DFT results

With WC, we obtain for chalcopyrite magnesium silicon diphosphide a computed band gap of 1.18 eV. Experimentally, it has a band gap of 2.34 eV (chalcopyrite, UV-vis-NIR transmittance).
With LDA+U, we obtain for t-lanthanum orthovanadate a computed band gap of 3.14 eV. Measurements on LaVO4 (monoclinic monazite, P21/c) find a band gap of 3.5 eV (powder).
Calculations on Heusler MnCo$_{2}$Si (+0.5% isotropic strain within the (001) plane) with r2SCAN yield a net moment of 1.25 μB/atom. When unstrained MnCo2Si (Heusler L2_1, Fm-3m) is measured, the saturation moment per atom is 1.25 μB (low temperature magnetometry).
Calculations on Ba$_{2}$LuBiO$_{6}$ (space group No. 148) with PBEsol (remark: without LO-TO splitting) yield a top optical phonon of 666 cm-1.
Calculations on Hf$_{3}$VC$_{4}$ (space group No. 221) with GAM yield an energy of formation of -0.11 eV/atom.
With rVV10, we obtain for Mo₄TeSSe₆ (space group Cm, #8) a hole mass (harmonic mean over directions) of 1.004 m_e, a shear modulus (Hill average) of 30.47 GPa, a Young's modulus (Hill average) of 75.71 GPa, a highest zone-centre vibration of the computed cell of 381.0 cm⁻¹, an energy of mixing from Mo2SSe3 and Mo2TeSe3 in the C2/m structure of 2.043 meV/atom and a Poisson's ratio (Hill average) of 0.242.
With PBEsol, we obtain for NaCaP (space group No. 189) (remark: doubtful) a static permittivity of 20.5.
Calculations on Ti$_{4}$WCu$_{3}$ (space group No. 123) with AM05 yield a density of states within about 0.2 eV of the Fermi level of 1.372 states/eV per atom, a spin polarisation near the Fermi level of 0.15 % and a largest spin moment on one atom of 0.186 μB.
With HSE06, we obtain for LaNi$_{4}$Cu (space group No. 216) a lowest optical phonon at the zone centre (negative if imaginary) of 94.62 cm⁻¹.
With MEAM (force field), we obtain for D022 VPt3 (space group I4/mmm) (+2% biaxial strain in the (100) plane) a volume of 14.7 Å³/atom. In the lab, unstrained VPt3 (I4/mmm) shows a volume of 14.36 Å³/atom (diffraction).
With SevenNet-l3i5 (machine-learned potential), we obtain for BeCd$_{3}$Se$_{2}$Te$_{2}$ (space group No. 25) a volume of 29.5 Å³/atom.
Calculations on Ti3HfC3N (space group Amm2) with HSE06 yield a density of states within about 0.2 eV of the Fermi level of 0.163 states/eV per atom.